* tetragonal Pb₄GeSe₅ (I4): DFT-PBEsol volume 27.3 Å³/atom
* rhombohedral LaCsSTe (R3m): DFT-HSE06 calculated smallest direct gap 2.835 eV
* tetragonal YSr₄Se₅ (I4/m), neutral vacancy on the Sr sublattice (VSr), supercell of 30 atoms: DFT-r2SCAN density of states within about 0.4 eV of the Fermi level 0.180 states/eV per atom
* rhombohedral VTiO₃ (R32): DFT-r2SCAN (remark: not the ground state) lattice constant a 5.043 Å, lattice constant c 13.89 Å
* ZrPd6Au2 (C2/m), (100) surface, 8.4 Å film: EAM (force field) surface energy 1.54 J/m2
* vacancy-ordered double perovskite ZrCs₂Cl₆, (111) face, 12.0 Å thick film: DFT-HSE06 electron affinity 2.61 eV
* Bi4SeS2Te3 (Pm): rev-vdW-DF2 formation energy -0.35 eV/atom
* KCNS (Pbcm): PET-OMat-S (machine-learned potential) volume 22.3 Å³/atom [measured: volume 20.93 Å³/atom (diffraction)]
* hexagonal Cu₆La₂P₃ (P6̄2m): DFT-PBEsol calculated band gap 0.00 eV
* Sn3Ge2SiN8 (R3m), neutral Ge vacancy (6-fold site), 56-atom cell, from the pure elements: GAM (remark: doubtful: it includes the strain energy of another functional's geometry) formation energy 4.41 eV
* trigonal Al₈YCa₃ (P3m1), neutral B interstitial (Bᵢ), supercell of 36 atoms: optB88-vdW density of states within about 0.4 eV of the Fermi level 0.479 states/eV per atom
* hexagonal Pd₃Ti₃SiGe₂ (P6̄2m): mBEEF density of states within about 0.4 eV of the Fermi level 0.567 states/eV per atom, energy of mixing from TiPdGe and TiPdSi in the P-62m structure -8.59 meV/atom
* tetragonal AlNi₂Ti₂ (P4/mbm), (100) face, 13.4 Å thick film: HSE12s calculated band gap 0.00 eV
* monoclinic Zr₂Sc₂O₇ (C2/m): DFT-HSE06 shortest distance between two atoms 1.912 Å
* tetragonal AuZr₂Ge₂ (P4/mbm): DFT-r2SCAN formation energy -0.67 eV/atom
* tetragonal LaBaTe₂ (P4/mmm), neutral Ba-on-La antisite (BaLa), 32-atom supercell, referenced to the pure elements: r2SCAN+D4 formation energy -0.75 eV